{"formula": "tetragonal CaBeSi2Sb4", "sg": "I-4, tetragonal", "xc": "DFT-r2SCAN", "modulus of elasticity in shear [GPa]": 7, "Young's modulus E [GPa]": 21}
{"formula": "CuInSeS", "sg": "I212121", "xc": "G₀W₀@r²SCAN", "minimum direct G0W0 band gap (r2SCAN starting point) [eV]": 0.39, "difference between the direct and fundamental band gaps (G0W0 from r2SCAN) [eV]": 0.00, "measured": "CuInSeS (alloy, I-42d): band gap 1.2 eV"}
{"formula": "tetragonal LiAlGeS4", "sg": "I-4, tetragonal", "xc": "AFQMC on cohesion (against r²SCAN+rVV10)", "ΔE_coh (AFQMC − DFT) [eV per atom]": -0.01}
{"formula": "tetragonal Pt12Si5(321) slab", "sg": "I4/m, tetragonal", "xc": "DFT-r2SCAN", "remark": "perhaps lowered by a distortion", "γ_surf [J/m2]": 1.41}
{"formula": "cubic Lu2HgTe4", "sg": "Fd-3m, cubic", "xc": "r²SCAN0", "net magnetization [μB/atom]": 0.00}
{"formula": "tetragonal MnTl3", "sg": "P42/mnm, tetragonal", "xc": "DFT-r2SCAN", "ΔEf [eV per atom]": 0.15}
{"formula": "Rb2KZn2F7", "sg": "I4/mmm", "xc": "DFT-r2SCAN", "ΔEf [eV per atom]": -2.85}
{"formula": "tetragonal MnCo5Ga2", "sg": "P4/mmm, tetragonal", "xc": "DFT-r2SCAN", "density ρ [g/cc]": 8.79, "energy relative to competing phases [meV per atom]": -24, "cohesive energy Ec [eV per atom]": 4.26, "electronic DOS g(EF) [per eV per atom]": 0.39}
{"formula": "Fe5Co3", "sg": "Im-3m", "xc": "DFT-r2SCAN", "highest magnetic moment on any atom [μ_B]": 2.96, "magnetisation μ0M [T]": 2.43, "spin polarization ratio at the Fermi energy (absolute value) [%]": 9, "E(lowest non-FM order) − E(FM) [meV per magnetic atom]": 218.5}
{"formula": "monoclinic C2SF6", "sg": "P21/m, monoclinic", "xc": "DFT-HSE06", "calculated minimum direct band gap [eV]": 6.54}
{"formula": "UMg3Ni8", "sg": "R3m", "xc": "DFT-r2SCAN", "ΔEf [eV per atom]": -0.21}
{"formula": "orthorhombic MoGa2(111) slab", "sg": "Fddd, orthorhombic", "xc": "r²SCAN+rVV10", "work function φ [eV]": 4.76}
{"formula": "monoclinic YHfF7", "sg": "P21, monoclinic", "xc": "DFT-r2SCAN", "B0 [GPa]": 54}
{"formula": "monoclinic Ga3AlN4(001) slab", "sg": "Pm, monoclinic", "xc": "DFT-r2SCAN", "γ_surf [J/m2]": 1.89}
{"formula": "tetragonal KNi2S2", "sg": "I4/mmm, tetragonal", "xc": "DFT-r2SCAN", "remark": "the magnetic order is undecided", "net magnetization [μB/atom]": 0.56}
{"formula": "antiperovskite MgCo3C", "xc": "DFT-r2SCAN", "V/N [Å3/atom]": 10.7}